At the r2SCAN level, RbKO (R-3m) shows a lattice parameter along the a axis of 4.610 Å, a c of 23.18 Å, a mass per unit volume of 3.282 g/cm³ and an average nearest-neighbor distance of 2.753 Å.
According to r2SCAN, delafossite CuAlO2 (R-3m) ([0001] axis strained uniaxially by +1%) has a lattice parameter along the a axis of 2.837 Å, a c of 17.14 Å, a mass per unit volume of 5.108 g/cm³, an average nearest-neighbor distance of 1.889 Å, a minimum first-shell distance around Cu of 1.884 Å and a longest Cu–neighbour distance in the first coordination sphere of 1.884 Å. Experimentally, unstrained CuAlO2 (R-3m) has a = 2.856, c = 16.94 Å (295 K, powder X-ray diffraction). Experimentally, unstrained CuAlO2 (delafossite, R-3m) has a density of 5.06 g/cm³.
According to r2SCAN, delafossite AgGaO2 (R-3m) (-3% biaxial strain parallel to (0001)) has a lattice parameter along the a axis of 2.902 Å, a c of 18.83 Å, a mass per unit volume of 7.604 g/cm³, an average nearest-neighbor distance of 2.003 Å, a minimum first-shell distance around Ga of 1.970 Å and a longest Ga–neighbour distance in the first coordination sphere of 1.970 Å. When unstrained AgGaO2 (3-layer polytype, R-3m) is measured, a = 2.991, c = 18.555 Å (powder XRD).
At the r2SCAN level, AgCd2AlSe4 (I-4) (under 2 GPa pressure) shows a lattice parameter along the a axis of 5.894 Å, a c of 11.89 Å, a mass per unit volume of 5.435 g/cm³, an average nearest-neighbor distance of 2.472 Å and a mean distance between the silver site and the 4 closest atoms of 2.609 Å.
At the HSE06 level, TlInZnSiTe4 (I222) shows a lattice parameter along the a axis of 6.794 Å, a b lattice parameter of 8.505 Å, a c of 8.561 Å, a mass per unit volume of 6.197 g/cm³, an average nearest-neighbor distance of 2.768 Å and a minimum first-shell distance around Zn of 2.692 Å.
At the r2SCAN level, ordered Hf0.5Ti0.5Ni2 (F-43m) shows a lattice parameter along the a axis of 6.758 Å, a mass per unit volume of 9.925 g/cm³, an average nearest-neighbor distance of 2.520 Å and a mean interatomic distance between nickel and its 6 nearest neighbouring atoms of 2.389 Å.
At the r2SCAN level, GaAlB2N4 (R3m) shows a lattice parameter along the a axis of 2.867 Å, a c of 28.30 Å, a mass per unit volume of 4.310 g/cm³, an average nearest-neighbor distance of 1.663 Å, a minimum first-shell distance around B of 1.513 Å and a longest B–neighbour distance in the first coordination sphere of 1.523 Å.
According to r2SCAN, ordered Hf0.5Zr1.5Pd (P4mm) (under 8 GPa pressure) has a lattice parameter along the a axis of 3.273 Å, a c of 10.52 Å, a mass per unit volume of 9.801 g/cm³, an average nearest-neighbor distance of 2.839 Å, a minimum first-shell distance around Zr of 2.840 Å and a longest Zr–neighbour distance in the first coordination sphere of 3.650 Å.
According to HSE06, MgHg2Zn2Se5 (I-4m2) has a lattice parameter along the a axis of 4.188 Å, a c of 29.91 Å, a mass per unit volume of 6.022 g/cm³ and an average nearest-neighbor distance of 2.550 Å.
According to HSE06+D3, Rn (P6_3/mmc) (under 3 GPa pressure) has a lattice parameter along the a axis of 4.113 Å, a c of 6.718 Å, a mass per unit volume of 7.492 g/cm³, an average nearest-neighbor distance of 4.113 Å and a mean distance between the radon site and the 12 closest atoms of 4.113 Å.
At the r2SCAN level, In2GaP3 (I-4m2) shows a lattice parameter along the a axis of 4.059 Å, a c of 17.35 Å, a mass per unit volume of 4.559 g/cm³, an average nearest-neighbor distance of 2.469 Å, a minimum first-shell distance around Ga of 2.405 Å and a longest Ga–neighbour distance in the first coordination sphere of 2.405 Å.
According to PBEsol, rhombohedral BaTiO3 has a lattice parameter along the a axis of 5.635 Å, a c of 6.923 Å, a mass per unit volume of 6.102 g/cm³, an average nearest-neighbor distance of 2.063 Å, a minimum first-shell distance around Ba of 2.760 Å and a longest Ba–neighbour distance in the first coordination sphere of 2.888 Å. Experimentally, it has a = 5.656, c = 6.951 Å (rhombohedral, hexagonal axes). Experimentally, BaTiO3 (P4mm) has a density of 6.01 g/cm³ (ceramic, sintered, made by direct writing, near full density).
According to r²SCAN+D3(BJ), Ga4TeSeS2 (Cm) has a lattice parameter along the a axis of 16.43 Å, a b lattice parameter of 3.768 Å, a c of 6.477 Å, a mass per unit volume of 4.575 g/cm³, an average nearest-neighbor distance of 2.394 Å and a conventional unit cell angle β of 95.87 deg.
At the HSE06+D3 level, LaFBr2 (P63/mmc) (-1.5% uniaxial strain along [11-20]) shows a lattice parameter along the a axis of 4.212 Å, a c of 14.36 Å, a mass per unit volume of 4.837 g/cm³, an average nearest-neighbor distance of 2.754 Å, a minimum first-shell distance around F of 2.407 Å and a longest F–neighbour distance in the first coordination sphere of 2.441 Å.
According to r²SCAN+D3(BJ), Mg2Al2Se5 (P-3m1) has a lattice parameter along the a axis of 3.859 Å, a c of 15.99 Å, a mass per unit volume of 4.004 g/cm³ and an average nearest-neighbor distance of 2.451 Å. Experimentally, it has a = 3.88 Å.
At the PBEsol level, TiPd2Sn (I4/mmm) shows a lattice parameter along the a axis of 4.250 Å, a c of 7.160 Å, a mass per unit volume of 9.745 g/cm³ and an average nearest-neighbor distance of 2.778 Å. Measurements on TiPd2Sn (I4/mmm) find a = 4.588, c = 6.045 Å (polycrystal, low-temperature powder XRD).